First-principles data

A freestanding sheet of 1T-iridium ditelluride (3-layer-thick film) was studied in DFT (LDA), where its calculated band gap equals 0.00 eV. When bulk IrTe2 (C2/m) is measured, the band gap is 0 eV (a metal, no gap).